{"compound": "CoMn3O4", "space_group": "Pm", "method": "HSE06 hybrid DFT", "formation enthalpy [eV atom⁻¹]": -1.81}
{"compound": "TaNbS4", "space_group": "Pm", "method": "optB86b-vdW", "formation enthalpy [eV atom⁻¹]": -1.13}
{"compound": "YWB4", "space_group": "Cmmm", "method": "DFT (PBE)", "formation enthalpy [eV atom⁻¹]": -0.59}
{"compound": "Tl2AuTaTe4", "space_group": "I-42m", "method": "r²SCAN+rVV10", "formation enthalpy [eV atom⁻¹]": -0.27}
{"compound": "Ni2IrSi", "space_group": "I4/mcm", "method": "r2SCAN meta-GGA", "formation enthalpy [eV atom⁻¹]": -0.40}
{"compound": "CsCuF5", "space_group": "Immm", "method": "r2SCAN meta-GGA", "formation enthalpy [eV atom⁻¹]": -1.90}
{"compound": "MgP2O5F2", "space_group": "Fdd2", "method": "DFT (PBE)", "formation enthalpy [eV atom⁻¹]": -2.48}
{"compound": "Fe2B3O6(OH)2", "space_group": "Cm", "method": "r²SCAN+U", "formation enthalpy [eV atom⁻¹]": -2.00}
{"compound": "NaCoSnO4", "space_group": "P-6", "method": "r2SCAN meta-GGA", "formation enthalpy [eV atom⁻¹]": -1.63}
{"compound": "LiNiSn", "space_group": "Cmcm", "method": "r2SCAN meta-GGA", "formation enthalpy [eV atom⁻¹]": -0.25}
{"compound": "FeNiPd", "space_group": "Imm2", "method": "r2SCAN meta-GGA", "formation enthalpy [eV atom⁻¹]": -0.09}
{"compound": "BaCdPb", "space_group": "P6_3/mmc", "method": "r²SCAN+rVV10", "formation enthalpy [eV atom⁻¹]": -0.59}
{"compound": "KC8Cl", "space_group": "P3m1", "method": "r²SCAN+rVV10", "formation enthalpy [eV atom⁻¹]": -0.39}
{"compound": "ZnGa3AsTe4", "space_group": "P1", "method": "r2SCAN meta-GGA", "formation enthalpy [eV atom⁻¹]": -0.45}
{"compound": "samarium monosulfide", "space_group": "Fm-3m", "system": "non-spin-polarized", "method": "DFT (PBE)", "formation enthalpy [eV atom⁻¹]": -2.03, "experiment": "SmS (Fm-3m): formation enthalpy = -103.2 kcal/mol (298 K)"}
{"compound": "Ra2Ba3Br10", "space_group": "Immm", "method": "r²SCAN+rVV10", "formation enthalpy [eV atom⁻¹]": -2.51}
{"compound": "CH5PO", "space_group": "C2/m", "method": "r²SCAN+rVV10", "formation enthalpy [eV atom⁻¹]": -0.31}
{"compound": "Li5MgSnBi", "space_group": "R3m", "method": "DFT (PBE)", "formation enthalpy [eV atom⁻¹]": -0.44}
{"compound": "Cs3CoFeO5", "space_group": "Cmcm", "method": "r²SCAN+U", "formation enthalpy [eV atom⁻¹]": -1.48}
{"compound": "Be28Al3C14N3", "space_group": "Imm2", "method": "r2SCAN meta-GGA", "formation enthalpy [eV atom⁻¹]": -0.42}
{"compound": "Na6CuPd2O6", "space_group": "Cmmm", "method": "r2SCAN meta-GGA", "formation enthalpy [eV atom⁻¹]": -1.16}
{"compound": "CsGeIBr2", "space_group": "P4/mmm", "method": "r²SCAN+rVV10", "formation enthalpy [eV atom⁻¹]": -1.12}
{"compound": "Cu2MgSiS4", "space_group": "I-4", "method": "r2SCAN meta-GGA", "formation enthalpy [eV atom⁻¹]": -0.84}
{"compound": "titanium disilicide", "space_group": "I4/mmm", "method": "r2SCAN meta-GGA", "formation enthalpy [eV atom⁻¹]": -0.36, "experiment": "TiSi2 (Fddd): formation enthalpy = -170 kJ/mol, or -0.59 eV per atom (give or take 0.029, by high-temperature calorimetry)"}